Simulation summary

[DFT (PBEsol)] CoNiSi2 (space group Pmc21), -1.5% biaxial strain in the (010) plane: mean density of states in a window of roughly ±0.2 eV centred on E_F = 0.335 states/eV per atom
[PET-OMAD-S+D3(BJ) (machine-learned potential)] HfSSe (space group P3m1), -1.5% axial strain in the [1-100] direction: lowest Γ-point phonon frequency excluding acoustic modes (imaginary reported as negative) = 114.3 cm^-1
[PET-OMat-S (machine-learned potential)] Zr2Nb3N5 (space group P-6m2): cell volume per atom = 12 Å³/atom
[PBE+D3(BJ)] SbNbSe2Te2 (space group P-6m2): density = 7.144 g/cm3, mean nearest-neighbor separation = 2.840 Å, a-axis length = 3.492 Å, c = 13.81 Å, average nearest-neighbor distance at the 12-coordinate Sb site = 3.283 Å
[DFT (PBE)] Hg2SSe (space group P3m1), -2.25% biaxial strain in the (0001) plane: perpendicular strain ε_⊥ along the (0001) normal = 1.904 %
[DFT (PBEsol)] YN (space group P-6m2): cell volume per atom = 14 Å³/atom [lab value: YN (Fm-3m): volume = 14.50 Å³/atom (diffraction)]
[PET-OMat-S (machine-learned potential)] Sc5GaN6 (space group C2/m): lowest Γ-point phonon frequency excluding acoustic modes (imaginary reported as negative) = 80.14 cm^-1
[PBE+D3(BJ)] ordered In0.75Ga0.25Se0.625S0.375 (space group Pm): min. In–1NN distance = 2.518 Å, longest In–neighbour distance in the first coordination sphere = 2.778 Å
[DFT (LDA)] ReMoWS9 (space group P3m1) (remark: doubtful): mean density of states in a window of roughly ±0.4 eV centred on E_F = 0.588 states/eV per atom
[DFT (PBEsol)] RuCoSn2 (space group P6/mmm), on the lattice of FeCoSn2: mean nearest-neighbor separation = 2.560 Å, average nearest-neighbor distance at the 10-coordinate Ru site = 2.644 Å
[DFT (PBE)] ordered Hf0.5Zr0.5NbN2 (space group Pmmm), +2.25% isotropic strain within the (100) plane: cell volume per atom = 12 Å³/atom
[WC] Gd2O2Se (space group P-3m1): maximum spin magnetic moment on a single atom = 6.905 μB